- trigonal CdZnO<sub>2</sub> [P3m1], +3% equibiaxial strain in (0001): PBE lattice constant a 3.533 Å, lattice parameter c 5.511 Å, crystal density 5.847 g/cm³, mean NN distance 2.060 Å, minimum first-shell coordination distance d<sub>min</sub> of Cd 2.186 Å, largest Cd–ligand distance in the first coordination shell 2.242 Å
- orthorhombic lithium ferrophosphate [Fdd2]: PBEsol net spin moment 0.57 Bohr magnetons per atom; vs expt.: LiFePO4 (orthorhombic olivine, Pnma): saturation moment per atom 0.6286 μB (single crystal, in a saturating field, 5 K, pulsed-field magnetization)
- gamma-cuprous bromide [F-43m]: PBE crystal density 5.029 g/cm³, mean NN distance 2.487 Å, lattice constant a 5.743 Å, average distance from the Br site to its 4 nearest neighbors 2.487 Å; vs expt.: density 5.05 g/cm³, a = 5.691 Å (zincblende)
- AuCuSn2 [P-3m1], +1.5% uniaxial strain along [1-100]: revPBE+D3(BJ) (remark: doubtful: the k-mesh, or the interpolation on it, may be too coarse) electronic DOS in a window of about ±0.2 eV centered on the Fermi energy 0.315 states/eV per atom, average v<sub>F</sub> 11.38 10⁵ m/s
- monoclinic In<sub>2</sub>GaAlO<sub>6</sub> [Cm], -1.2% equibiaxial strain in (100): PBEsol atomic volume 11.5 Å3/atom
- alpha-BiBO [C2], +2.25% equibiaxial strain in (100): PBE lowest zone-center optical phonon frequency (negative if imaginary) 103.3 cm⁻¹
- CdZnGa4O8 [F-43m]: PBEsol Voigt–Reuss–Hill shear modulus 64.48 GPa, VRH Young's modulus 172.6 GPa, elastic constant C<sub>11</sub> 229.9 GPa, elastic constant C<sub>12</sub> 152.4 GPa, elastic constant C<sub>44</sub> 90.65 GPa
- orthorhombic TaNbB<sub>2</sub> [Amm2]: PBEsol largest Ta–ligand distance in the first coordination shell 2.557 Å
- triclinic MnReS<sub>4</sub> [P-1], -2.25% strain applied along the [001] axis: MACE-MPA-0+D3(BJ) (machine-learned potential) E(ε) − E(0) 4.497 meV atom⁻¹, σ (uniaxial, tension positive) -3.602 GPa
- orthorhombic B<sub>2</sub>NP [Pmm2], at 1 GPa: PBE+D3(BJ) largest B–ligand distance in the first coordination shell 1.549 Å, ΔV/V -2.983 %
- rhombohedral potassium yttrium tetrafluoride [R-3m]: PBE0@PBE computed band-gap energy 10.24 eV
- Pb2NiWO6 [Fm-3m]: r²SCAN (remark: doubtful) m<sub>h</sub>* (harmonic average over directions) 0.712 mₑ
- trigonal ZrWSi [P3m1]: SCAN ΔE<sub>f</sub> 0.08 eV atom⁻¹
- tetragonal HfCr<sub>2</sub>N<sub>3</sub> [I4/mmm]: MACE-MPA-0 (machine-learned potential) (remark: without LO-TO splitting) highest optical phonon frequency at Γ 434 cm⁻¹
- titania-II, -0.8% strain applied along the [001] axis: PBEsol (remark: doubtful) electron effective mass 1.99 mₑ; vs expt.: unstrained TiO2 (anatase, I41/amd): electron mass 1 m_e (approximate)
- BaCaZr2O6 [P4/mmm]: PBE (remark: doubtful) m<sub>h</sub>* (harmonic average over directions) 1.276 mₑ
- tetragonal Mg<sub>2</sub>CrO<sub>4</sub> [I4/mmm]: MACE-MPA-0 (machine-learned potential) (remark: without LO-TO splitting) highest optical phonon frequency at Γ 731 cm⁻¹
- monoclinic NaHgAsS<sub>3</sub> [Cc]: PBE0@PBE computed band-gap energy 3.10 eV
- monoclinic CdMg<sub>2</sub>ZnS<sub>3</sub>Se [Cm], -2.4% equibiaxial strain in (001): PBE0@PBE computed direct gap E<sub>g</sub>,dir 3.779 eV
- 1T-tin(IV) selenide: MACE-MPA-0+D3(BJ) (machine-learned potential) atomic volume 25.8 Å3/atom; vs expt.: volume 25.74 Å³/atom (diffraction)
- tetragonal RuWO<sub>5</sub> [I4mm], at 1.5 GPa: PBE electronic DOS in a window of about ±0.2 eV centered on the Fermi energy 0.556 states/eV per atom, spin polarization near E<sub>F</sub> -15.18 %, maximum spin magnetic moment on a single atom 0.614 μ_B
- Cu3Au-type PdAu<sub>3</sub>: MACE-MPA-0 (machine-learned potential) lowest zone-center optical phonon frequency (negative if imaginary) 86.01 cm⁻¹
- monoclinic Mg<sub>2</sub>CdIn<sub>2</sub>SiO<sub>8</sub> [Cm]: LDA computed band-gap energy 1.46 eV
- monoclinic copper(II) diselenite [C2/c], -0.75% equibiaxial strain in (010): rev-vdW-DF2 (remark: not the ground state) maximum spin magnetic moment on a single atom 0.569 μ_B, E(ε) − E(0) 0.392 meV atom⁻¹, average in-plane stress (tensile positive) -0.368 GPa; vs expt.: unstrained CuSe2O5 (monoclinic, C2/c): ordered moment 0.52 μB (single crystal, for Cu, 6 K, single-crystal neutron diffraction)